formula; space group; case; method; result; observed
fluorite-type SiO2; -; -; HSE06+D3(BJ); computed minimum direct band gap 3.602 eV; SiO2 (P42/mnm): optical gap 8.75 eV (single crystal, 290 K, optical absorption threshold)
YAlO2S; P4mm; -; PBE0; "strong-absorption onset (α = 10 μm⁻¹) 6.321 eV; power reflection coefficient at 589 nm 11.46 %; refractive index n (λ = 589 nm) 2.024; 589 nm extinction coefficient 0.000; refractive index n (λ = 193 nm) 2.846; 193 nm extinction coefficient 0.238"; -
tetragonal CsRbAg2Br6; P4/mmm; P4/mmm-type order, 67% pairs of dissimilar atoms; DFT-PBEsol; "ρ 5.032 g/cm³; mean nearest-neighbour distance 2.877 angstrom"; -
RhCu3Al4; P4/mmm; -; DFT-PBEsol; electronic DOS in a window of about ±0.2 eV centered on the Fermi energy 0.350 states/eV per atom; -
tetragonal PtPd5As; P4/mmm; biaxial ε∥ = +0.75%, (001) plane; r2SCAN+rVV10; electronic DOS in a window of about ±0.2 eV centered on the Fermi energy 0.625 states/eV per atom; -
rhombohedral KCdN3O6; R3; -; HSE06+BSE; "Eb^exc of the direct-exciton ground state 2.988 eV; lowest optically allowed excitonic transition energy 2.930 eV"; -
L10 NiFe; P4/mmm; +2.25% strain along the [110] axis, no transverse cell relaxation; LDA (VWN); magnetic moment 1.57 μ_B/atom; unstrained NiFe (alloy, Fm-3m): saturation moment per atom 1.64 μB (magnetic induction)
monoclinic C9H6CrO3; P2_1/m; P = 1 GPa; rVV10; me* 2.47 mₑ; -
C40 CrSi2; P6_222; uniaxially strained by +1% along [11-20]; DFT-r2SCAN; "E_strain 1.477 meV/atom; stress along the uniaxial loading direction (positive for tension) 4.049 GPa"; -
rhombohedral Ru2Ag2Co; R3m; -; DFT-r2SCAN; "electronic DOS in a window of about ±0.2 eV centered on the Fermi energy 0.788 states/eV per atom; spin polarization ratio near the Fermi energy -2.56 %; largest local magnetic moment (spin contribution) 1.895 μ_B"; -
rhombohedral Ba2PtCu; R3m; -2.25% equibiaxial strain in (0001), other strain components zero; DFT-r2SCAN; "electronic DOS in a window of about ±0.2 eV centered on the Fermi energy 0.908 states/eV per atom; average electron speed at the Fermi level 3.133 10⁵ m/s; E_strain 9.995 meV/atom; mean in-plane normal stress in the tension-positive convention -1.921 GPa"; -
TmCuGe; P63mc; +1.2% uniaxial strain along [11-20]; DFT-PBEsol; magnetic moment 0.52 μ_B/atom; -